MACE-MPA-0+D3(BJ) (machine-learned potential) run on cubic LiZrCoSi (space group F-43m) finished: polycrystalline longitudinal sound velocity = 7.551 km/s, transverse acoustic velocity v_T in polycrystalline form = 4.298 km/s, elastic-constant Debye temperature T_D = 609.1 K
PBEsol run on monoclinic bismuth dioxide (BiO₂) (space group C2/c), (001) in-plane biaxial strain of +3%, no out-of-plane cell relaxation (remark: doubtful) finished: hole effective mass m_h* harmonically averaged over directions = 1.894 mₑ
r2SCAN run on B2 TiRu (space group Pm-3m) finished: volume per atom = 14.5 A^3/atom; vs measured: volume 14.42 Å³/atom (diffraction)
r2SCAN run on CsHN2MoO9 (space group P21/c) finished: volume per atom = 16.1 A^3/atom
HSE06 run on trigonal Sr₃Al₃Si₂SbO₁₄ (space group P321), under biaxial strain of +1.5% in the (0001) plane finished: lattice constant a = 8.350 Å, cell length c = 4.963 Å, mass per unit volume = 4.132 g cm⁻³, average nearest-neighbor distance = 1.813 Å, shortest center-to-vertex distance in the Sb coordination polyhedron = 1.978 Å, longest center-to-vertex distance in the Sb coordination polyhedron = 1.978 Å
PBEsol run on monoclinic C₄H₇I₂NSe₂ (space group Cc) finished: average distance from the Se site to its first coordination shell = 1.905 Å
PBEsol run on cubic double perovskite strontium aluminum tantalate finished: energy at which optical absorption first reaches 10 per micrometre = 4.405 eV, optical reflectivity at a wavelength of 589 nm = 14.86 %, 589 nm refractive index = 2.254, optical extinction coefficient at a wavelength of 589 nm = 0.000, 193 nm refractive index = 1.990, optical extinction coefficient at a wavelength of 193 nm = 0.606
HSE06 run on trigonal sodium aluminum tungstate (NaAlW₂O₈) (space group P-3m1) finished: mass per unit volume = 5.286 g cm⁻³, average nearest-neighbor distance = 1.843 Å, lattice constant a = 5.571 Å, cell length c = 6.378 Å, avg. NN distance at the Na site (20 neighbors) = 3.121 Å
SevenNet-l3i5 (machine-learned potential) run on orthorhombic V₆WFe (space group Amm2) finished: formation energy from the elements = -0.10 eV atom⁻¹
SevenNet-0 (machine-learned potential) run on hexagonal CoPd₅ (space group P-6m2), under biaxial strain of +0.8% in the (0001) plane finished: volume per atom = 15.0 A^3/atom
r2SCAN+rVV10 run on rhombohedral InTlCl₆ (space group R-3) finished: computed direct band gap = 1.737 eV
SCAN run on monoclinic Sc₃GaAl₂N₆ (space group Cm), uniaxial strain ε = +1.6% along [001] finished: computed direct band gap = 3.179 eV
AM05 run on orthorhombic Ni₂Cu₃ (space group Immm) finished: total magnetic moment per atom = 0.03 μ_B/atom
PBEsol run on TaRu4Au (space group F-43m) finished: formation energy from the elements = 0.23 eV atom⁻¹
PET-OMat-S (machine-learned potential) run on trigonal Ir₂CoPdSi₂ (space group P3m1), under biaxial strain of -3% in the (0001) plane finished: strain energy per atom = 27.72 meV/atom, mean in-plane stress σ_∥ (positive = tensile) = -10.86 GPa
r2SCAN run on hexagonal Hf₃Zr₃GaBi₂ (space group P-62m), under biaxial strain of +4.5% in the (11-20) plane finished: electronic density of states near the Fermi level (within about 0.2 eV) = 0.280 states/eV per atom, strain energy per atom = 48.27 meV/atom, mean in-plane stress σ_∥ (positive = tensile) = 7.319 GPa
r2SCAN+D3(BJ) run on trigonal W₂V₂S₅Te₃ (space group P3m1) finished: electronic density of states near the Fermi level (within about 0.4 eV) = 0.209 states/eV per atom, DOS spin polarization near E_F = -31.47 %, highest spin moment of any atom = 0.983 Bohr magnetons
HSE06 run on orthorhombic VMo₃B₄ (space group Cmc2₁), Cmc21-ordered, unlike-pair fraction 50% (remark: doubtful: it includes the strain energy of another functional's geometry) finished: formation energy from the elements = -0.63 eV atom⁻¹
HSE06 run on monoclinic FeAuBi₄ (space group P2/m), lattice fixed to that of FeAuSb₄ finished: computed band gap = 0.00 eV
PET-OMAD-S (machine-learned potential) run on tetragonal Mg₄GaSn₅ (space group P4/mmm) finished: single-crystal elastic constant C44 = 11.10 GPa, Hill-averaged Poisson ratio = 0.394, polycrystalline longitudinal sound velocity = 3.354 km/s, transverse acoustic velocity v_T in polycrystalline form = 1.401 km/s, elastic-constant Debye temperature T_D = 166.1 K
rev-vdW-DF2 run on 1T-titanium disulfide, uniaxial strain ε = -2% along [0001] finished: volume per atom = 18.3 A^3/atom; vs measured: unstrained TiS2 (P-3m1): volume 18.96 Å³/atom (diffraction)
HSE06 run on hexagonal Ca₂AgHgAs₂ (space group P-6m2), lattice fixed to that of Ca₂AgAuAs₂ finished: computed band gap = 0.00 eV
HSE06 run on tetragonal Y₂BiO₂ (space group I4/mmm) finished: single-crystal elastic constant C33 = 117.3 GPa, single-crystal elastic constant C44 = 22.15 GPa, Hill-averaged Poisson ratio = 0.303, polycrystalline longitudinal sound velocity = 4.176 km/s, transverse acoustic velocity v_T in polycrystalline form = 2.221 km/s, elastic-constant Debye temperature T_D = 271.7 K; vs measured: Debye temperature 256 K (polycrystal, calorimetric, nominal x = 1.6 sample, low-temperature fit, specific heat)
r2SCAN+rVV10 run on rhombohedral Ge₂SeTe (space group R3m), R3m-ordered, unlike-pair fraction 55% finished: total energy with respect to the R3m configuration with 40% unlike-atom pairs = 5.323 meV/atom
rev-vdW-DF2 run on trigonal La₂SiBr₂ (space group P-3m1) finished: single-crystal elastic constant C33 = 26.30 GPa, single-crystal elastic constant C44 = 11.32 GPa, Hill-averaged Poisson ratio = 0.264
HISS run on tetragonal UFe₄Si₄ (space group I4/m) (remark: not the ground state) finished: electronic density of states near the Fermi level (within about 0.2 eV) = 0.202 states/eV per atom, DOS spin polarization near E_F = -22.83 %, highest spin moment of any atom = 2.010 Bohr magnetons
rev-vdW-DF2 run on orthorhombic mercuric bromide (HgBr₂) (space group Cmc2₁) finished: volume per atom = 32.6 A^3/atom; vs measured: volume 32.73 Å³/atom (diffraction)
HSE06 run on monoclinic Hf₁₀PdPt (space group C2/m) finished: computed band gap = 0.00 eV
PBEsol run on hexagonal VPt₃ (space group P6₃/mmc) finished: electronic density of states near the Fermi level (within about 0.2 eV) = 1.140 states/eV per atom, DOS spin polarization near E_F = 7.94 %, Hill shear modulus = 88.70 GPa, Hill-averaged Young's modulus = 240.4 GPa, highest spin moment of any atom = 0.484 Bohr magnetons, relative energy E_rel (reference: Pm-3m structure) = -6.98 meV/atom; vs measured: VPt3 (phase not stated): ordered moment 1 μB (for V, 1.7 K, atomically ordered)
PBEsol run on MnIn2 (space group P4/mmm) finished: lowest zone-centre optic mode frequency (negative when imaginary) = 84.43 cm⁻¹
PET-OMat-S (machine-learned potential) run on MgAgAlSe3 (space group Cm) finished: volume per atom = 25.9 A^3/atom
LDA run on cubic Co₂FeSi (space group Fm-3m) finished: electronic density of states near the Fermi level (within about 0.4 eV) = 1.187 states/eV per atom, DOS spin polarization near E_F = -67.81 %, highest spin moment of any atom = 2.591 Bohr magnetons; vs measured: ordered moment 2.6 μB (L2_1 full Heusler, for Fe, 300 K, XMCD at L2)